DFT results

Calculations on zinc-blende GaSb [#216] with PBEsol yield a lattice parameter a of 6.108 Å, a theoretical density of 5.581 g/cm³, an average nearest-neighbor distance of 2.645 Å, a shortest Ga–neighbor distance in the first coordination shell of 2.645 Å and a maximum first-shell bond length around gallium of 2.645 Å. In experiments on it, a = 6.09 Å (cubic, single crystal) and the density is 5.62 g/cm³ (zincblende). With PBEsol, we obtain for antifluorite K2S a lattice parameter a of 7.311 Å, a theoretical density of 1.874 g/cm³, an average nearest-neighbor distance of 3.166 Å, a shortest K–neighbor distance in the first coordination shell of 3.166 Å and a maximum first-shell bond length around potassium of 3.166 Å. When it is measured, a = 7.391 Å (antifluorite) and the density is 1.8 g/cm³ (fluorite, X-ray). Calculations on Cu [Fm-3m] (at 4.5 GPa) with PBEsol yield a lattice parameter a of 3.534 Å, a theoretical density of 9.559 g/cm³, an average nearest-neighbor distance of 2.499 Å, a shortest Cu–neighbor distance in the first coordination shell of 2.499 Å, a maximum first-shell bond length around copper of 2.499 Å and a volumetric change of -2.482 %. As measured, Cu (Fm-3m) at ambient pressure has a density of 8.933 g/cm³ (polycrystal, drawn wire). As measured, Cu (ccp, Fm-3m) at ambient pressure has a = 3.615 Å. With PBEsol, we obtain for CsCl-type AuZn (at p = 10 GPa) a lattice parameter a of 3.067 Å, a theoretical density of 15.10 g/cm³, an average nearest-neighbor distance of 2.656 Å, a shortest Au–neighbor distance in the first coordination shell of 2.656 Å, a maximum first-shell bond length around gold of 2.656 Å and a volumetric change of -5.793 %. As measured, AuZn (B2 (CsCl type), Pm-3m) at ambient pressure has a = 3.146 Å. With r2SCAN, we obtain for α-GeTe [#160] (-1% biaxial strain parallel to (0001)) a lattice parameter a of 4.145 Å, a lattice parameter c of 11.17 Å, a theoretical density of 6.003 g/cm³, an average nearest-neighbor distance of 2.800 Å, a shortest Ge–neighbor distance in the first coordination shell of 2.800 Å and a maximum first-shell bond length around germanium of 3.297 Å. Experiment gives unstrained GeTe (R3m) a density of 6.14 g/cm³. Experiment gives unstrained GeTe (rhombohedral, R3m) a = 4.156, c = 10.663 Å. Calculations on CsAu [#221] (at p = 1.5 GPa) with PBEsol yield a lattice parameter a of 4.041 Å, a theoretical density of 8.303 g/cm³, an average nearest-neighbor distance of 3.499 Å, a shortest Cs–neighbor distance in the first coordination shell of 3.499 Å, a maximum first-shell bond length around cesium of 3.499 Å and a volumetric change of -7.690 %. As measured, CsAu (CsCl type, Pm-3m) at ambient pressure has a density of 7.065 g/cm³. As measured, CsAu (Pm-3m) at ambient pressure has a = 4.262 Å (diffraction). With PBEsol, we obtain for BeZnSeTe [#156] (-1.5% biaxial strain parallel to (0001)) a lattice parameter a of 3.901 Å, a lattice parameter c of 6.566 Å, a theoretical density of 5.393 g/cm³, an average nearest-neighbor distance of 2.316 Å, a shortest Be–neighbor distance in the first coordination shell of 2.217 Å and a maximum first-shell bond length around beryllium of 2.407 Å. With PBEsol, we obtain for Y2C [R-3m] (+3% uniaxial strain along [0001]) a lattice parameter a of 3.552 Å, a lattice parameter c of 18.81 Å, a theoretical density of 4.600 g/cm³, an average nearest-neighbor distance of 2.453 Å, a shortest C–neighbor distance in the first coordination shell of 2.453 Å and a maximum first-shell bond length around carbon of 2.453 Å. In experiments on unstrained Y2C (R-3m), a = 3.625, c = 17.964 Å (diffraction).